{"formula": "Ag2HgSiS3Se", "sg": "#8", "xc": "MACE-MPA-0 (machine-learned potential)", "volume [Å³/atom]": 24.0}
{"formula": "Nb8Mn", "sg": "#69", "case": "at 4 gigapascals", "xc": "r2SCAN", "volume [Å³/atom]": 16.8}
{"formula": "orthopyroxene MgGeO3", "case": "-0.75% biaxial strain parallel to (001)", "expt.": "unstrained MgGeO3 (C2/c): volume 10.88 Å³/atom (293 K, diffraction)", "xc": "PET-OMAD-S (machine-learned potential)", "volume [Å³/atom]": 11.2}
{"formula": "Mg2Zn3S2Se3", "sg": "#44", "case": "+1% biaxial strain parallel to (010)", "xc": "PET-OMat-S (machine-learned potential)", "volume [Å³/atom]": 23.7}
{"formula": "Cd3Mg2Te5", "sg": "#160", "xc": "WC", "volume [Å³/atom]": 34.2}
{"formula": "PtCu6In", "sg": "P-6m2", "case": "at 10 GPa", "xc": "r2SCAN", "volume [Å³/atom]": 12.4}
{"formula": "Hf4AlC3", "sg": "#194", "xc": "PET-OMAD-S (machine-learned potential)", "volume [Å³/atom]": 14.3}
{"formula": "TiVMn4", "sg": "#164", "xc": "SevenNet-0 (machine-learned potential)", "volume [Å³/atom]": 12.1}
{"formula": "SrCaIrGaO6", "sg": "#8", "xc": "SevenNet-l3i5 (machine-learned potential)", "volume [Å³/atom]": 12.0}
{"formula": "Ir3Ni", "sg": "P4/mmm", "xc": "r2SCAN", "volume [Å³/atom]": 13.4}
{"formula": "In3S4", "sg": "R-3m", "expt.": "In3S4 (Fd-3m): volume 22.02 Å³/atom (diffraction)", "xc": "vdW-DF-cx", "volume [Å³/atom]": 22.3}
{"formula": "Ga3Te4", "sg": "#12", "xc": "PBEsol", "volume [Å³/atom]": 27.5}